Simulation summary

Formula	Symmetry	Case	Method	Remark	Result	experiment
cubic Li3 N1	Pm-3m, cubic	-1.5% uniaxial strain along [001]	PET-MAD-S 1.6+D3(BJ) (machine-learned potential)	-	mean atomic volume 13.9 Å^3/atom	unstrained Li3 N1 (P6/mmm): volume 11.36 Å³/atom (diffraction)
orthorhombic Fe1 Mg1 O4	Pnc2, orthorhombic	-	optB88-vdW+U	-	density of states N(E) averaged over approximately EF ± 0.4 eV 0.236 states/eV per atom; spin polarization near the Fermi level 56.06 %; maximum local spin moment 2.627 μB	-
tetragonal K1 N2 Ta1	I-42d, tetragonal	-	PET-MAD-S 1.6 (machine-learned potential)	-	elastic constant C44 17.56 GPa; isotropic Poisson ratio (VRH) 0.320; longitudinal sound velocity vl (polycrystalline) 3.841 km s⁻¹; polycrystalline shear wave velocity 1.975 km s⁻¹; θD from elastic constants 249.1 K	-
tetragonal ordered Cs0.5Rb0.5K2TeH	I4/mmm, tetragonal	-4.5% uniaxial strain along [110], other dimensions held	DFT (r2SCAN)	without LO-TO splitting	highest optical phonon frequency at Γ 873 1/cm	-